According to MACE-MPA-0 (machine-learned potential), monoclinic ordered Ga0.5Al0.5As0.75Sb0.25 (Pm, no. 6) (remark: without LO-TO splitting) has a top zone-centre optical mode of 329 cm⁻¹.
At the SevenNet-l3i5 (machine-learned potential) level, Bi4PO4I (C2/m) shows a Hill-averaged shear modulus GH of 24.85 GPa and a VRH Young's modulus of 63.35 GPa.
According to PBE, tetragonal lead(II) titanate has a mean atomic volume of 14.1 Å³/atom. In the lab, it shows a volume of 12.63 Å³/atom (diffraction).
At the PW91 level, monoclinic NbZr2N3 (C2/m, no. 12) shows a mean density of states in a window of roughly ±0.4 eV centred on EF of 0.382 states/eV per atom.
According to PBEsol, trigonal ordered Sc0.25Al0.75N (P3m1, no. 156) has a lowest optical phonon frequency at Γ (imaginary shown as negative) of 119.6 cm⁻¹, an ε∞ (isotropic average) of 5.326, a directionally averaged long-wavelength refractive index of 2.308 and a birefringence Δn (ne − no) of -0.005.
According to PBE, orthorhombic W2Ta (Fmmm, no. 69) (+1.2% uniaxial strain along [001]) has a mean density of states in a window of roughly ±0.2 eV centred on EF of 0.446 states/eV per atom and an average Fermi velocity of 7.739 10⁵ m/s.
At the PBE level, trigonal Zn3Pb5S7Se (P3m1, no. 156) shows an electron effective mass m* of 1.03 m₀.
According to PBE, In5AlN3Sb3 (Pm) has a mean density of states in a window of roughly ±0.4 eV centred on EF of 0.221 states/eV per atom.
At the PBE level, 24R-carborundum (+1.5% uniaxial strain along [11-20], other dimensions held) shows an electron effective mass m* of 0.44 m₀. In the lab, unstrained SiC (α, P63mc) shows an electron mass of 0.6 m_e (averaged effective mass).
At the PET-OMat-S (machine-learned potential) level, trigonal NiRu2 (P-3m1, no. 164) (remark: without LO-TO splitting) shows a top zone-centre optical mode of 241 cm⁻¹.
According to HSE06@PBE, InGaPAs (P3m1) (+1.5% uniaxial strain along [0001]) has a calculated minimum direct band gap of 0.934 eV.
According to PBE+D3(BJ), rocksalt aluminium arsenide has a bulk modulus B of 90 GPa. Measurements on AlAs (zincblende, F-43m) find a bulk modulus of 77 GPa.
At the Stillinger-Weber (force field) level, tetragonal ordered ZnS0.5Se0.5 (P-4m2, no. 115) shows a mean atomic volume of 21.5 Å³/atom.
At the PBE level, tetragonal Li6NBr3 (I4/m, no. 87) (started as I4/m) shows an enthalpy of formation of -1.13 eV/atom.
At the PBEsol level, L12 Ga3Sc (Pm-3m, no. 221) shows a mean density of states in a window of roughly ±0.2 eV centred on EF of 0.411 states/eV per atom.
According to PBE, tetragonal NbBiCa2O6 (P4/mmm, no. 123) (remark: doubtful) has a mean density of states in a window of roughly ±0.2 eV centred on EF of 0.141 states/eV per atom.
According to PBE, NbOS (Cmmm) (at 8 GPa) has a mean atomic volume of 14.9 Å³/atom.
According to MACE-MPA-0 (machine-learned potential), tetragonal Ni2BaPAs (P4mm, no. 99) (-1.6% uniaxial strain along [110]) has a mean atomic volume of 19.2 Å³/atom.
At the PBEsol level, Ga2AlAs3 (Imm2) (-1.6% biaxial strain in the (001) plane) shows an a-axis length of 3.963 Å, a b of 11.88 Å, a lattice parameter c of 5.767 Å, a volumetric mass density of 4.785 g/cm3, an average nearest-neighbor distance ⟨dNN⟩ of 2.448 Å and a smallest first-neighbour distance of aluminum of 2.445 Å.
At the PBE level, tetragonal ordered AlAs0.5P0.5 (P-4m2, no. 115) (-1.5% uniaxial strain along [110]) (remark: without LO-TO splitting) shows a top zone-centre optical mode of 406 cm⁻¹.
At the PET-OMAD-S (machine-learned potential) level, orthorhombic ordered Cu2Ge0.5Si0.5Sb2 (Amm2, no. 38) (remark: doubtful: it relaxed to a cell whose proportions differ from the given one's by over 8%) shows an enthalpy of formation of 0.27 eV/atom.
At the PBE level, Ge2SSe (Pmn21) shows a calculated minimum direct band gap of 1.103 eV. In experiments on Ge2SSe (alloy, Pnma), the smallest direct gap is 1.38 eV (polarised absorption and photoreflectance).
According to CHGNet 0.3.0+D3(BJ) (machine-learned potential), cubic C (carbon) (Fd-3m, no. 227) (+3% biaxial strain in the (001) plane) has a strain energy per atom of 19.66 meV atom⁻¹ and a mean in-plane stress σ∥ (positive = tensile) of 19.64 GPa.
According to PET-OMat-S (machine-learned potential), tetragonal LiZnPS4 (lithium zinc thiophosphate) (I-4, no. 82) (at 0.5 GPa) has a mean atomic volume of 21.6 Å³/atom. In the lab, LiZnPS4 (I-4) at ambient pressure shows a volume of 20.96 Å³/atom (diffraction).
At the PBEsol level, monoclinic Cr3Nb2Hf3N8 (Pm, no. 6) shows a mean density of states in a window of roughly ±0.4 eV centred on EF of 0.323 states/eV per atom, a DOS spin polarization near EF of -9.87 % and a maximum local spin moment of 1.997 μ_B.
At the r2SCANh level, orthorhombic ordered Hf0.25Zr0.25Ti0.5O2 (Imm2, no. 44) shows a calculated bandgap of 3.65 eV.
According to PBE, a 2D slab of MnSiS3 (on the lattice of ZnSiS3) has a calculated bandgap of 0.00 eV.
At the PBE level, trigonal Sn2CuAu (P3m1, no. 156) shows a mean density of states in a window of roughly ±0.4 eV centred on EF of 0.355 states/eV per atom.
According to PBE, Rb2Zr2O5 (P4/mmm) has a Hill-averaged shear modulus GH of 40.66 GPa, a VRH Young's modulus of 104.9 GPa, a stiffness matrix element C11 of 162.6 GPa, a stiffness matrix element C12 of 113.0 GPa and a stiffness matrix element C13 of 40.78 GPa.
According to PBE, ScAl3O6 (P-3m1) (at 8 GPa) has an electron effective mass m* of 1.91 m₀.
At the r2SCAN+D3(BJ) level, tetragonal ordered Mg0.5Hg0.5I2 (P-4m2, no. 115) (+1.5% biaxial strain in the (001) plane, other dimensions held) shows a calculated minimum direct band gap of 2.169 eV.
At the PBEsol level, CdZnSe2 (P3m1) (+0.5% uniaxial strain along [0001]) shows a directionally averaged hole effective mass (harmonic mean) of 0.187 m₀, a strain energy per atom of 0.148 meV atom⁻¹ and a uniaxial tensile stress (negative in compression) of 0.468 GPa.